Calculated properties

ordered TaS0.25Se1.75 (P3m1, #156) | r²SCAN (remark: doubtful: it includes the strain energy of another functional's geometry) | formation energy: -0.95 eV/atom
Fe1 O6 Sr2 V1 (P4/mmm, #123), pressurized to 4 GPa | GGA-PBEsol | calculated band gap: 0.00 eV
Ba1 Ge1 (Cmcm, #63), under uniaxial strain of +2% in the [001] direction | GGA-PBEsol | density of states at the Fermi level: 0.325 states/eV per atom | energy relative to the unstrained cell: 1.817 meV/atom | uniaxial stress, positive in tension: 1.059 GPa
AlSc2InN4 (I4/mmm) | GGA-PBE | lowest optical phonon at the zone centre (negative if imaginary): -144.5 cm⁻¹
corundum-type Cr2O3 | HSE | calculated band gap: 4.46 eV; vs experiment: band gap = 3.5 eV (eskolaite)
zinc-blende HgSe (F-43m, #216) | AM05 | volume: 30.2 Å³/atom; vs experiment: volume = 28.07 Å³/atom (diffraction)
Hf1 O5 Sc2 (Cmc2_1, #36) | GGA-PBEsol | longest distance from O to its first shell of neighbours: 2.277 Å
ordered Ga0.75In0.25N (Cm, #8) | GGA-PBEsol | formation energy: -0.39 eV/atom
B8 FeO, under uniaxial strain of +1.5% in the [11-20] direction | GGA-PBE | mean transverse strain: -0.516 %
Au5Ga (R32), +1% biaxial strain in the (11-20) plane | MACE-MPA-0 (machine-learned potential) | volume: 17.9 Å³/atom
O4 Sn3 Zn1 (I4mm, #107), under uniaxial strain of +2% in the [001] direction | PBE+D3(BJ) | volume: 17.4 Å³/atom
Cu1 Li1 Nb1 Zr1 (Pmm2, #25) | GGA-PBE | volume: 16.6 Å³/atom
ordered Cd0.25Zn0.75S (P3m1, #156), under uniaxial strain of +2.4% in the [1-100] direction | GGA-PBEsol | mean transverse strain: -0.723 %
O2 Ru1 (P4_2/mnm, #136), under biaxial strain of -2.4% in the (001) plane | GGA-PBE | density of states within about 0.2 eV of the Fermi level: 0.526 states/eV per atom
trigonal LiNbO3, (10-10) plane strained biaxially by -1.5%, remaining dimensions unchanged | DFT-LDA | calculated band gap: 3.38 eV; vs experiment: unstrained LiNbO3 (R3c): optical gap = 3.78 eV
ordered In0.5Ga0.5As0.5Sb0.5 (P3m1, #156), under biaxial strain of -1% in the (0001) plane | PET-MAD-S 1.6 (machine-learned potential) | volume: 28.4 Å³/atom